Calculated properties

When BeZnS2 (P-4m2, No. 115) is calculated with r2SCAN0, the calculated band gap is 5.04 eV.
When nitratine (NaNO3) (R-3c, No. 167) is calculated with HSE06 hybrid DFT, the calculated band gap is 5.08 eV.
When potarite (PdHg) (P4/mmm) is calculated with AM05, the calculated band gap is 0.00 eV.
We ran HSE06@PBE on K3IO (Pm-3m, No. 221) and found that its calculated band gap is 2.64 eV.
We ran r2SCAN meta-GGA on Ta2WN3 (P-6, No. 174) and found that its calculated band gap is 0.00 eV.
When 3R-CuScO2 is calculated with PBE0, the calculated band gap is 4.35 eV. As measured, it has an optical gap of 3.88 eV (3-layer polytype, powder, UV-vis absorption spectra).
We ran HSE06 hybrid DFT on AlBNAs (R3m) and found that its calculated band gap is 0.99 eV.
When rock-salt LaS (Fm-3m) (+3% biaxial strain in the (001) plane, other dimensions held) is calculated with r2SCAN meta-GGA, the calculated band gap is 0.00 eV. In the lab, unstrained LaS (Fm-3m) shows a band gap of 0 eV (a metal, no gap).
When Cs2AgBiBr6 double perovskite (at 6 GPa) is calculated with HSE06@PBE, the calculated band gap is 1.81 eV. Experimentally, Cs2AgBiBr6 (cubic double perovskite, Fm-3m) at ambient pressure has a band gap of 2.12 eV (single crystal, 300 K, UV-visible absorption).
When TaMo2B6 (R-3m) is calculated with rSCAN, the calculated band gap is 0.00 eV.
When WMo2Ru (Fm-3m, No. 225) is calculated with r2SCAN meta-GGA, the calculated band gap is 0.00 eV.
When zinc-blende CdSe (F-43m) (+2.4% biaxial strain in the (111) plane) is calculated with WC, the calculated band gap is 0.30 eV. Experiment gives unstrained CdSe (zinc blende, F-43m) a band gap of 1.71 eV.
We ran HSE06@PBE on GaAl2P3 (I-4m2, No. 119) and found that its calculated band gap is 2.27 eV.
We ran PBE+D3(BJ) on wurtzite ZnO (P6_3mc, No. 186) and found that its calculated band gap is 1.00 eV. Experimentally, it has a band gap of 3.4 eV (298 K).
We ran GW (G0W0 from PBE) on Nowotny–Juza LiZnN and found that its calculated band gap is 1.35 eV. In the lab, LiZnN (F-43m) shows a band gap of 1.91 eV (at an unstated temperature).
We ran HSEsol on 2H-SnS2 (P-3m1) (-2% biaxial strain in the (0001) plane) and found that its calculated band gap is 2.11 eV. When SnS2 (P-3m1) is measured, the band gap is 2.1 eV (n-type).